BaSr2Au3O6 (barium strontium gold oxide) in C2/m, #12; HSE06 (remark: doubtful: the run may have ended in a false, metastable or unconverged electronic or spin state); computed band gap E_g: 0.00 eV
Ba2InO3F in P4/nmm; WC; atomic volume: 17.2 Å^3/atom
BeCd2ZnSe4 in R3m; PBEsol; lowest q = 0 optical phonon frequency ν_opt (minus sign if imaginary): 27.53 cm-1
CsSnF2Br in Cm, #8, +1.5% [010] uniaxial strain, lateral dimensions fixed; TASK; computed minimum vertical band gap: 4.268 eV
Hf4AuC2As in P-6m2, #187; r2SCAN; ρ_ph(300 K) in the ab plane: 28.53 μΩ·cm; phonon-induced electrical resistivity in the c direction at room temperature: 367.8 μΩ·cm; EPC constant λ: 0.479; electron MFP at room temperature: 5.043 nm
LaYO4 (lanthanum yttrium oxide) in Cm, #8, at the lattice parameters of LuYO4; OFR2; computed band gap E_g: 3.58 eV
CaCu2Si2N in I4/mmm, #139; HSE06; lowest q = 0 optical phonon frequency ν_opt (minus sign if imaginary): 120.0 cm-1
KGaGeSeS3 in P1; r2SCAN; ε_s: 7.6
cadmium oxide in Pm-3n, #223; PBEsol; atomic volume: 20.1 Å^3/atom [measured: CdO (Fm-3m): volume = 12.95 Å³/atom (diffraction)]
Ni3AuSn2 in P6/mmm; SevenNet-l3i5 (machine-learned potential); formation energy: -0.13 eV/atom
In3AlNSb3 in Cm, #8; PBEsol; atomic volume: 24.6 Å^3/atom
Ca2ScNbO6 in Fm-3m; MACE-MPA-0 (machine-learned potential); atomic volume: 13.3 Å^3/atom
AlBSb2 in Pmn21; LDA; atomic volume: 22.4 Å^3/atom
Hf-Au-Ga compound HfAu2Ga in P4/mmm, #123; r2SCAN+SOC; formation energy: -0.34 eV/atom
AgCs2GaF6 (silver cesium gallium fluoride) in P-3m1, #164, at the lattice parameters of AgTl2GaF6; TASK; computed band gap E_g: 5.36 eV
CaCu2P2 in I4/mmm; PBEsol; lowest q = 0 optical phonon frequency ν_opt (minus sign if imaginary): -59.43 cm-1